Formula; Symmetry; Case; Functional; Remark; Highest-frequency Γ mode without LO–TO splitting [cm⁻¹]; measured
B2 RuAl; Pm-3m; -; DFT-PBE; without LO-TO splitting; 310; -
YSc2N3; Cmcm, #63; -0.75% [010] uniaxial strain; PET-OMat-S (machine-learned potential); without LO-TO splitting; 599; -
NiSi2; Fm-3m, #225; ε_biax = -0.75% in the (001) plane; GFN1-xTB (tight binding); without LO-TO splitting; 199; -
MgZnSe2; R-3m; at 1.5 GPa; DFT (LDA); "doubtful; without LO-TO splitting"; 288; -
GeTaCSn; P3m1, #156; -; SevenNet-l3i5 (machine-learned potential); without LO-TO splitting; 582; -
Cs2Y2S3O; Pm, #6; -; MACE-MPA-0 (machine-learned potential); without LO-TO splitting; 367; -
CdCl2-type NiI2; -; -; DFT (LDA); "not the ground state; without LO-TO splitting"; 173; -
rock-salt GeC; -; ε_biax = +3% in the (001) plane; PET-OMat-S (machine-learned potential); without LO-TO splitting; 333; -
FeSe; -; two-dimensional (2D) nanosheet; DFT-PBE; "doubtful; without LO-TO splitting"; 329; -
WMoN2; Pmm2; -; MACE-MPA-0 (machine-learned potential); without LO-TO splitting; 631; -
Au3AgCu4Sn4; Amm2, #38; -; SevenNet-l3i5 (machine-learned potential); without LO-TO splitting; 179; -
WSnO4; Cmmm, #65; -; PET-OMAD-S (machine-learned potential); without LO-TO splitting; 652; WSnO4 (Pnna): highest zone-centre phonon 778 cm⁻¹ (powder, micro-Raman spectroscopy)
TiCo; Pm-3m, #221; ε_biax = +1.5% in the (001) plane; DFT-r2SCAN; without LO-TO splitting; 238; -
MgS; P63mc, #186; -; DFT (LDA); without LO-TO splitting; 402; MgS (Fm-3m): highest zone-centre phonon 240 cm⁻¹ (infrared spectroscopy)
alpha-GeTe; R3m, #160; -2.4% (10-10) biaxial strain, out-of-plane dimension fixed; DFT-PBE; without LO-TO splitting; 159; unstrained GeTe (R3m): highest zone-centre phonon 123 cm⁻¹ (Raman)
NbAs; I41md, #109; -; SevenNet-0 (machine-learned potential); without LO-TO splitting; 217; highest zone-centre phonon 268.2 cm⁻¹ (non-centrosymmetric body-centred tetragonal (NbAs type), single crystal, 300 K, polarized micro-Raman)
MgNi2O3; P-3m1, #164; ε_biax = -2% in the (0001) plane; DFT-PBEsol; without LO-TO splitting; 550; -
Si; C2/m, #12; +3.6% [100] uniaxial strain; GFN1-xTB (tight binding); without LO-TO splitting; 458; unstrained Si (Fd-3m): highest zone-centre phonon 521 cm⁻¹ (at room temperature, by Raman spectroscopy)
BaSnO2S; P4/mmm, #123; -; MACE-MPA-0 (machine-learned potential); without LO-TO splitting; 365; -
AuCu9Ga2; P3m1, #156; -; SevenNet-l3i5 (machine-learned potential); without LO-TO splitting; 268; -
YP; Fm-3m, #225; -; rev-vdW-DF2; without LO-TO splitting; 248; -
GaP; P63mc, #186; at the lattice parameters of GaAs; DFT (LDA); without LO-TO splitting; 323; unstrained GaP (zinc blende, F-43m): highest zone-centre phonon 367 cm⁻¹ (Raman spectroscopy)
ordered AlP0.5As0.5; R3m, #160; -; MACE-MPA-0+D3(BJ) (machine-learned potential); without LO-TO splitting; 412; -
AlN; F-43m, #216; +1.5% [111] uniaxial strain; PBE+D4; without LO-TO splitting; 652; AlN (F-43m): highest zone-centre phonon 646 cm⁻¹ (film, infrared spectroscopic ellipsometry)
InBN2; P3m1; -; MACE-MPA-0 (machine-learned potential); without LO-TO splitting; 1050; -
NaInRe2O8; I-4, #82; -; DFT-PBEsol; without LO-TO splitting; 949; -
Ge2SnTiO6; Pmm2, #25; -; DFT-PBE; without LO-TO splitting; 846; -
GaAlP2; Pmc21; -; DFT-PBEsol; without LO-TO splitting; 434; -
wurtzite BP; P63mc, #186; +1% (0001) biaxial strain, out-of-plane dimension fixed; GFN1-xTB (tight binding); without LO-TO splitting; 774; unstrained BP (zinc blende, F-43m): highest zone-centre phonon 794 cm⁻¹ (300 K, Raman scattering)
MoCo4Ni3; P-4m2, #115; -; MACE-MPA-0 (machine-learned potential); without LO-TO splitting; 237; -
ordered KCl0.75Br0.25; R-3m, #166; ε_biax = +2% in the (0001) plane; DFT-PBEsol; without LO-TO splitting; 180; -
Heusler VFe2Al; -; ε_biax = +2% in the (110) plane; DFT-PBE; without LO-TO splitting; 373; -